When Cr substituting for Nb in WC-type NbN in P-6m2 (1 in 18) is calculated with HSE06, the DOS within ~0.4 eV of E_F is 0.070 states/eV per atom.
When Pb₃SnLi₂Cl₁₀ in P1 is calculated with LDA (remark: doubtful: it includes the strain energy of another functional's geometry), the mixing enthalpy with respect to P1 LiSn₂Cl₅ and P1 LiPb₂Cl₅ is 1.225 meV atom⁻¹.
When the (001) surface of Ti3MoC3 in Cmcm (10.7 Å film) is calculated with HSE06, the WF is 4.19 eV.
When a neutral Sb-on-As antisite defect (Sb_As) (site 5 of 5) in Al₅InAs₅Sb in Cm (36-atom host supercell, chemical potentials taken from the elemental phases) is calculated with HSE06 (remark: doubtful: it includes the strain energy of another functional's geometry), the ΔE_f is 0.75 eV.
When a neutral vacancy on the Cd sublattice (V_Cd) (site 1 of 3) in Cd₃LiCsO₄ in Cm (27-atom host supercell, chemical potentials taken from the elemental phases) is calculated with SCAN (remark: doubtful: it includes the strain energy of another functional's geometry), the ΔE_f is 4.72 eV.
When BeCd₄MgS₃Te₃ in Cm is calculated with r2SCAN50 (remark: doubtful: it includes the strain energy of another functional's geometry), the mixing enthalpy with respect to Cm Cd₅BeS₃Te₃ and Cm Mg₅BeS₃Te₃ is 1.789 meV atom⁻¹.
When ScZr₃Mg₃ in Cmcm is calculated with PET-MAD-S 1.6 (machine-learned potential), the bulk modulus K is 51 GPa.
We ran vdW-DF-cx on a neutral Ag-on-As antisite defect (Ag_As) in Ag₃Ca₃As₂Sb in P31m (27-atom host supercell, chemical potentials taken from the elemental phases) (remark: doubtful: it includes the strain energy of another functional's geometry) and found that its ΔE_f is 2.80 eV.
When MgCa₂S₃ in P3̄m1 is calculated with evGW@r2SCAN, the calculated largest energy gap near the Fermi level is 4.913 eV and the calculated electronic gap between occupied and empty levels is 4.913 eV.
When a (100) thin film of SnInAu₂Ba (approximately 9 Å thick, with Pt on the outermost Au sites) is calculated with PBEsol, the WF is 3.68 eV.
We ran r²SCAN on Mo₃Ta in P4/nmm and found that its DOS within ~0.4 eV of E_F is 0.442 states/eV per atom.
We ran PBEsol on Sb substituting for S (Sb_S) (next to 3 Nb) in a sheet of Nb₂NiS₄Se₂ (on 1 of 12 sublattice sites) (remark: doubtful) and found that its WF is 5.07 eV.
When GeSi₄C₂ in Cm is calculated with BEEF-vdW, the DOS within ~0.4 eV of E_F is 0.179 states/eV per atom.
When Al₄FeSc₂Ge₂ in I4/mmm is calculated with PBEsol, the DOS within ~0.2 eV of E_F is 0.450 states/eV per atom.
When a neutral O interstitial in Pd3In2S2 in R-3m (28-atom cell) is calculated with PBEsol, the DOS within ~0.4 eV of E_F is 0.399 states/eV per atom.
Measurements on TiSn2O4 (P42/mbc) find an optical gap of 1.5 eV (roughly, the onset of the photovoltage, at an unstated temperature, by surface photovoltage spectroscopy, on a powder). We ran r2SCAN+D3(BJ) on TiSn₂O₄ in P4₂/mbc and found that its calculated largest energy gap near the Fermi level is 1.187 eV and its calculated electronic gap between occupied and empty levels is 1.187 eV.
We ran HSE06 on a neutral vacancy on the B sublattice (V_B) in Ni₅YB₂ in Immm (32 atoms per supercell) and found that its DOS within ~0.4 eV of E_F is 0.379 states/eV per atom.
We ran r²SCAN on a neutral Co-on-Si antisite defect (Co_Si) (site 1 of 5) in Ni₄CoSi₁₀ in C2/m (45-atom host supercell, chemical potentials taken from the elemental phases) and found that its ΔE_f is 0.33 eV.
We ran r²SCAN on a neutral Rh-on-Ru antisite in RuRhTe4 in P21/c (24-atom cell) and found that its average outward movement of the atoms coordinating the defect site is 0.018 Å and its largest displacement magnitude among host-lattice atoms is 0.032 Å.
We ran PBEsol on Mg4Ce2PtNi in Pm (remark: doubtful: the average over energy may be far from the value at the Fermi level itself, and can even change the other way) and found that its DOS within ~0.4 eV of E_F is 2.649 states/eV per atom and its electron spin polarization in an energy window around E_F is 39.74 %.
When cubic perovskite BaMoO3 in Pm-3m is calculated with PET-OMat-S (machine-learned potential), the mean atomic volume is 14.2 Å³/atom.
We ran vdW-DF3-opt2 on the (10-11) surface of Hf6Zn7 in R-3m (4.4 Å film) and found that its DOS within ~0.2 eV of E_F is 0.920 states/eV per atom.
We ran LAK on Sb substituting for S (Sb_S) in Al₂Ag₂STe₃ in C2 (on 1 of 6 sublattice sites) (remark: doubtful: it includes the strain energy of another functional's geometry) and found that its ΔE_sub is 2.36 eV.
When InCuAuHf in F4̄3m is calculated with PBEsol, the formation enthalpy is -0.30 eV atom⁻¹.